{"compound": "ordered Sn0.5Ge0.5Se2", "space_group": "P2/m, monoclinic", "system": "nanosheet, 2L", "method": "LDA", "electron affinity χ [eV]": 5.73}
{"compound": "Pd3Pt3Fe2", "space_group": "P4mm, tetragonal", "system": "copper substituting for iron (next to 8 Pd and 4 Pt), 25% Cu substitution", "method": "PBE", "a [Å]": 3.896, "c lattice constant [Å]": 7.775, "mean distance between the dopant and its 12 nearest neighbours [Å]": 2.760, "ΔV_atom/V_atom [%]": -0.350}
{"compound": "Al2CuRu (110) surface", "space_group": "P4/mmm, tetragonal", "system": "4.3 Å thick film", "method": "PBEsol", "E_vac − E_F [eV]": 4.78}
{"compound": "cubic diamond (carbon)", "system": "(110) surface, 18.9 Å layer with hydrogen surface passivation", "method": "r2SCAN+D3(BJ)-ATM", "E_vac − E_VBM [eV]": 2.95}
{"compound": "Mo2W", "space_group": "P-3m1, trigonal", "method": "PET-OMAD-S (machine-learned potential)", "average volume per atom [Å3/atom]": 15.5}
{"compound": "MoReS2Te2", "space_group": "P3m1, trigonal", "system": "bismuth substituting for tellurium (next to 3 Re), 1/8 substitution", "method": "PBE+D3(BJ)", "a [Å]": 3.291, "c lattice constant [Å]": 12.87, "mean distance between the dopant and its 3 nearest neighbours [Å]": 2.911, "ΔV_atom/V_atom [%]": 0.524}
{"compound": "NiSi (nickel monosilicide)", "space_group": "Pmmn, orthorhombic", "method": "PET-OMat-S (machine-learned potential)", "average volume per atom [Å3/atom]": 11.6, "experimental value": "NiSi (Pnma): volume = 12.10 Å³/atom (diffraction)"}
{"compound": "TiCaN2", "space_group": "I-42d, tetragonal", "method": "LDA", "calculated VBM–CBM gap [eV]": 2.57}
{"compound": "Cd3Hg2Se5", "space_group": "I-4m2", "system": "(100) surface, 8.7 Å film", "method": "LDA", "remark": "doubtful: it includes the strain energy of another functional's geometry", "surface energy γ [J/m^2]": 0.40}
{"compound": "In3AlSc2N6 (010) surface", "space_group": "C2/m, monoclinic", "system": "9.5 Å thick film", "method": "r²SCAN", "electron affinity χ [eV]": 3.21}
{"compound": "Na3Bi", "space_group": "Fm-3m", "system": "(110) surface, 10.8 Å film", "method": "r²SCAN", "electron affinity χ [eV]": 3.10}
{"compound": "RhRu (11-20) surface", "space_group": "R-3m, rhombohedral", "system": "4.0 Å thick film", "method": "PBEsol", "E_vac − E_F [eV]": 4.56}
{"compound": "HfTiN", "space_group": "Cmmm", "system": "(010) surface, 14.9 Å film", "method": "r2SCAN+rVV10", "remark": "doubtful: it includes the strain energy of another functional's geometry", "surface energy γ [J/m^2]": 3.10}
{"compound": "HfGeO4 (hafnium germanate)", "space_group": "Cmmm, orthorhombic", "method": "PW91", "calculated maximum gap around the Fermi energy [eV]": 1.574, "calculated occupied-unoccupied gap [eV]": 1.574}
{"compound": "α-PtO2", "space_group": "P-3m1", "system": "sheet, 3 layers", "method": "rev-vdW-DF2", "electron affinity χ [eV]": 5.83}
{"compound": "NiAs-type zirconium monotelluride (11-20) surface", "system": "3.7 Å thick film", "method": "LDA", "remark": "doubtful: it includes the strain energy of another functional's geometry", "surface energy γ [J/m^2]": 1.09}
{"compound": "MoTiS2Se2", "space_group": "P3m1, trigonal", "system": "fluorine substituting for sulfur (next to 3 Mo), 1/8 substitution", "method": "rVV10", "remark": "doubtful", "average DOS within approximately ±0.4 eV of the Fermi level [states/eV per atom]": 0.306}
{"compound": "Sn2Ge2S4TeSe3", "system": "nanosheet", "method": "PBEsol", "remark": "doubtful", "E_vac − E_F [eV]": 5.65}
{"compound": "Al3Ag", "space_group": "P4/mmm, tetragonal", "system": "silicon substituting for aluminum (next to 4 Ag and 8 Al), 4.17% Si doping, -1% biaxial strain in the (001) plane", "method": "RPBE+D3", "average DOS within approximately ±0.4 eV of the Fermi level [states/eV per atom]": 0.308}
{"compound": "alpha-rhodium(III) oxide", "system": "neutral oxygen vacancy, 40-site supercell", "method": "r²SCAN", "average outward breathing displacement of the defect's nearest neighbours [Å]": -0.078, "max. displacement of host atoms [Å]": 0.109}
{"compound": "PdRh", "space_group": "R-3m, rhombohedral", "method": "PBEsol", "average DOS within approximately ±0.2 eV of the Fermi level [states/eV per atom]": 1.704, "⟨v_F⟩ [10⁵ m/s]": 3.347}
{"compound": "ordered AlP0.5Sb0.5 (11-20) surface", "space_group": "R3m, rhombohedral", "system": "8.3 Å thick film", "method": "LAK", "remark": "doubtful: it includes the strain energy of another functional's geometry", "surface energy γ [J/m^2]": 0.65}
{"compound": "corderoite (Hg3S2Cl2)", "space_group": "I2_13, cubic", "method": "r2SCANh", "calculated maximum gap around the Fermi energy [eV]": 3.110, "calculated occupied-unoccupied gap [eV]": 3.110, "experimental value": "band gap = 2.56 eV (indirect)"}
{"compound": "ZnPbS2 (010) surface", "space_group": "Cm, monoclinic", "system": "7.6 Å thick film", "method": "PW91", "remark": "doubtful: the cells may differ in a second way, such as a distortion that only some of them made, so their differences needn't come from the stated change", "calculated VBM–CBM gap [eV]": 2.05}
{"compound": "ordered Mg0.25Zn0.75Cl2", "space_group": "P1, triclinic", "method": "PBEsol", "electron band mass [m₀]": 0.46}
{"compound": "Tl3Gd (111) surface", "space_group": "Pm-3m, cubic", "system": "5.5 Å thick film", "method": "WC", "remark": "doubtful", "average DOS within approximately ±0.2 eV of the Fermi level [states/eV per atom]": 1.145, "DOS spin polarization near E_F [%]": -31.14}
{"compound": "Ni3La7", "space_group": "P6_3mc, hexagonal", "system": "palladium substituting for nickel, 16.7% Pd substitution", "method": "r²SCAN", "average DOS within approximately ±0.4 eV of the Fermi level [states/eV per atom]": 1.037}
{"compound": "rock-salt KCl", "space_group": "Fm-3m", "system": "(110) surface, 20.3 Å film", "method": "PBE", "E_vac − E_VBM [eV]": 5.80, "experimental value": "KCl (Fm-3m): ionisation energy = 8.6 eV (slow-electron absorption)"}
{"compound": "GaIn4As2Sb3", "space_group": "Cm, monoclinic", "system": "neutral gallium antisite on the antimony site (site 3 of 3), relative to the pure elements, supercell of 30 atoms", "method": "MACE-MPA-0 (machine-learned potential)", "defect formation enthalpy ΔH_f [eV]": 0.67}
{"compound": "PbBr2 (lead bromide)", "space_group": "R-3m, rhombohedral", "system": "nanosheet, 1L", "method": "HSE06", "calculated VBM–CBM gap [eV]": 3.75, "experimental value": "bulk PbBr2 (Pnma): band gap = 4.1 eV (8 K, two-photon excitation spectroscopy)"}
{"compound": "HgSe", "space_group": "P3221", "system": "(10-10) surface, 8.7 Å film", "method": "HSE06@PBE", "E_vac − E_VBM [eV]": 6.16, "experimental value": "HgSe (F-43m): ionisation energy = 5.8 eV (photoelectric threshold)"}
{"compound": "MgHfO3 (magnesium hafnate)", "space_group": "C2/m, monoclinic", "method": "PBEsol", "electron band mass [m₀]": 1.56}